Calculated properties

Crystal & Space group & System & Theory & Remark & Result & expt. \\
\hline
intermetallic TiMnIr$_{6}$ & No. 187 & - & rev-vdW-DF2 & - & density of states N(E) averaged over approximately E$_{F}$ ± 0.2 eV 0.772 states/eV per atom; DOS spin polarization near E$_{F}$ 37.60 %; largest local spin magnetic moment μ$_{spin}$ 1.838 Bohr magnetons & - \\
uranium nickel phosphide (UNiP$_{2}$) & No. 129 & (001) biaxial strain, ε = +1.5% & PBEsol+SOC & - & density of states N(E) averaged over approximately E$_{F}$ ± 0.2 eV 1.322 states/eV per atom; largest local spin magnetic moment μ$_{spin}$ 0.797 Bohr magnetons; largest orbital moment magnitude on any atom 1.103 Bohr magnetons & - \\
AlB2-type zirconium boride & - & uniaxially strained by -3% along [1-100] & DFT (PBEsol) & - & density of states N(E) averaged over approximately E$_{F}$ ± 0.2 eV 0.098 states/eV per atom; strain energy 16.41 meV atom⁻¹; axial stress under uniaxial loading (tensile positive) -17.82 GPa & - \\
In$_{3}$BSb$_{4}$ & No. 123 & - & DFT (PBEsol) & doubtful & density of states N(E) averaged over approximately E$_{F}$ ± 0.2 eV 0.497 states/eV per atom & - \\
iron gallium germanide (Fe$_{6}$GaGe) & No. 187 & - & revTPSS & - & density of states N(E) averaged over approximately E$_{F}$ ± 0.2 eV 0.578 states/eV per atom; DOS spin polarization near E$_{F}$ -26.30 %; largest local spin magnetic moment μ$_{spin}$ 2.279 Bohr magnetons & - \\
intermetallic Mn$_{2}$FeAl & No. 225 & - & DFT (r2SCAN) & not the ground state & density of states N(E) averaged over approximately E$_{F}$ ± 0.2 eV 0.732 states/eV per atom; Fermi velocity averaged over the Fermi surface 3.275 10⁵ m/s; DOS spin polarization near E$_{F}$ -43.43 %; largest local spin magnetic moment μ$_{spin}$ 3.145 Bohr magnetons & - \\
KMnAs & P4/nmm & on the lattice of BaMnAs & TASK & - & density of states N(E) averaged over approximately E$_{F}$ ± 0.2 eV 0.502 states/eV per atom; DOS spin polarization near E$_{F}$ -16.77 %; largest local spin magnetic moment μ$_{spin}$ 3.896 Bohr magnetons & unstrained KMnAs (P4/nmm): ordered moment 4.03 μB (for Mn, at 14 K, by neutron diffraction) \\
strontium gold antimonide (Sr$_{4}$Au$_{3}$Sb) & No. 139 & - & DFT (r2SCAN) & - & density of states N(E) averaged over approximately E$_{F}$ ± 0.2 eV 0.545 states/eV per atom & - \\
intermetallic Mg$_{5}$CuIn & No. 123 & - & DFT (PBEsol) & - & density of states N(E) averaged over approximately E$_{F}$ ± 0.2 eV 0.323 states/eV per atom & - \\
RuPd2NiSi4 & Pm & -1% uniaxial strain along [010] & r²SCAN+rVV10 & - & density of states N(E) averaged over approximately E$_{F}$ ± 0.2 eV 0.208 states/eV per atom & - \\
intermetallic Pt$_{4}$NiCu$_{5}$ & No. 123 & (001) biaxial strain, ε$_{∥}$ = +2%, ε$_{⊥}$ = 0 & LAK & doubtful & density of states N(E) averaged over approximately E$_{F}$ ± 0.2 eV 0.807 states/eV per atom; DOS spin polarization near E$_{F}$ -33.78 %; largest local spin magnetic moment μ$_{spin}$ 0.747 Bohr magnetons & - \\
MoSn$_{2}$S$_{2}$Se$_{4}$ & No. 156 & 4.5 GPa & r²SCAN+rVV10 & - & density of states N(E) averaged over approximately E$_{F}$ ± 0.2 eV 0.153 states/eV per atom & - \\
V2TaC2 & C2/c & - & DFT (PBEsol) & - & density of states N(E) averaged over approximately E$_{F}$ ± 0.2 eV 0.554 states/eV per atom; Voigt–Reuss–Hill shear modulus 137.7 GPa; Young's modulus E in the Hill approximation 347.2 GPa; Voigt-Reuss-Hill Poisson ratio ν$_{VRH}$ 0.261; polycrystalline longitudinal elastic wave velocity v$_{l}$ 6.753 km s⁻¹; speed of sound (shear waves, polycrystal) 3.843 km s⁻¹ & - \\
PbHg4S5 & I4/mmm & at 1 GPa & DFT (PBEsol) & - & density of states N(E) averaged over approximately E$_{F}$ ± 0.2 eV 0.315 states/eV per atom & - \\
CoB & P-6m2 & - & DFT (PBEsol) & - & density of states N(E) averaged over approximately E$_{F}$ ± 0.2 eV 0.410 states/eV per atom; Fermi velocity averaged over the Fermi surface 2.273 10⁵ m/s & - \\
MgZr8 & P6/mmm & - & DFT (r2SCAN) & - & density of states N(E) averaged over approximately E$_{F}$ ± 0.2 eV 0.838 states/eV per atom & - \\
BaCaTaNbO$_{6}$ & No. 216 & uniaxially strained by +2% along [001] & HISS+SOC & - & density of states N(E) averaged over approximately E$_{F}$ ± 0.2 eV 0.229 states/eV per atom; strain energy 4.570 meV atom⁻¹; axial stress under uniaxial loading (tensile positive) 5.735 GPa & - \\
Co2FeSi & Fm-3m & - & DFT-LDA & - & density of states N(E) averaged over approximately E$_{F}$ ± 0.2 eV 1.413 states/eV per atom; Fermi velocity averaged over the Fermi surface 1.938 10⁵ m/s; DOS spin polarization near E$_{F}$ -71.60 %; largest local spin magnetic moment μ$_{spin}$ 2.503 Bohr magnetons; MAE (positive for easy axis) 0.000 meV atom⁻¹; MAE per unit volume (positive for easy-axis anisotropy) 0.000 MJ/m³ & ordered moment 2.6 μB (L2_1 full Heusler, for Fe, 300 K, XMCD at L2) \\
intermetallic YPdAu$_{4}$ & No. 216 & - & HISS & - & density of states N(E) averaged over approximately E$_{F}$ ± 0.2 eV 0.461 states/eV per atom; structural energy difference relative to the R3m form 47.67 meV atom⁻¹ & - \\
Sn$_{4}$B$_{2}$TeSe & No. 187 & keeping the Sn$_{4}$C$_{2}$TeSe lattice & MS1 & - & density of states N(E) averaged over approximately E$_{F}$ ± 0.2 eV 0.322 states/eV per atom & - \\
TiNb$_{2}$Si$_{3}$Ge$_{3}$ & No. 5 & - & SOGGA11 & - & density of states N(E) averaged over approximately E$_{F}$ ± 0.2 eV 0.288 states/eV per atom & - \\
RuFe2ZnC & P4/mmm & +3.6% uniaxial strain along [001] & DFT (r2SCAN) & - & density of states N(E) averaged over approximately E$_{F}$ ± 0.2 eV 0.664 states/eV per atom; DOS spin polarization near E$_{F}$ -45.15 %; largest local spin magnetic moment μ$_{spin}$ 2.353 Bohr magnetons & - \\
Cd$_{4}$Sb$_{2}$S & No. 139 & - & DFT (PBEsol) & - & density of states N(E) averaged over approximately E$_{F}$ ± 0.2 eV 0.400 states/eV per atom & - \\
V2Os & P-3m1 & - & DFT (PBEsol) & - & density of states N(E) averaged over approximately E$_{F}$ ± 0.2 eV 0.635 states/eV per atom; Fermi velocity averaged over the Fermi surface 4.867 10⁵ m/s & - \\
intermetallic W$_{2}$Ru$_{3}$Ni & No. 8 & - & DFT (PBEsol) & - & density of states N(E) averaged over approximately E$_{F}$ ± 0.2 eV 1.057 states/eV per atom & - \\
intermetallic Au$_{3}$Cu & No. 221 & (110) biaxial strain, ε = -2% & DFT-LDA & doubtful & density of states N(E) averaged over approximately E$_{F}$ ± 0.2 eV 0.293 states/eV per atom; Fermi velocity averaged over the Fermi surface 8.568 10⁵ m/s & - \\
Ta2W3 & R-3m & -4.5% uniaxial strain along [0001] & LAK & - & density of states N(E) averaged over approximately E$_{F}$ ± 0.2 eV 0.507 states/eV per atom & - \\
intermetallic Nb$_{3}$Au & No. 223 & (111) biaxial strain, ε = -3% & DFT (r2SCAN) & - & density of states N(E) averaged over approximately E$_{F}$ ± 0.2 eV 1.232 states/eV per atom; strain energy 20.28 meV atom⁻¹; half-trace of the in-plane stress tensor (compression negative) -6.811 GPa & - \\
ordered Zr$_{0.5}$Ti$_{1.5}$Ge & No. 42 & - & DFT (r2SCAN) & - & density of states N(E) averaged over approximately E$_{F}$ ± 0.2 eV 0.486 states/eV per atom & - \\
CoV & Pm-3m & - & DFT (PBEsol) & - & density of states N(E) averaged over approximately E$_{F}$ ± 0.2 eV 1.083 states/eV per atom; Fermi velocity averaged over the Fermi surface 2.575 10⁵ m/s; DOS spin polarization near E$_{F}$ 67.52 %; largest local spin magnetic moment μ$_{spin}$ 1.177 Bohr magnetons; MAE (positive for easy axis) 0.000 meV atom⁻¹; MAE per unit volume (positive for easy-axis anisotropy) 0.000 MJ/m³ & - \\
NbSn$_{2}$Se$_{3}$S$_{3}$ & No. 146 & - & r²SCAN+D3(BJ) & - & density of states N(E) averaged over approximately E$_{F}$ ± 0.2 eV 0.227 states/eV per atom & - \\
intermetallic Mn$_{3}$Fe$_{4}$Co & No. 10 & 15 GPa & DFT (PBEsol) & - & density of states N(E) averaged over approximately E$_{F}$ ± 0.2 eV 1.489 states/eV per atom; DOS spin polarization near E$_{F}$ 24.62 %; largest local spin magnetic moment μ$_{spin}$ 2.030 Bohr magnetons & - \\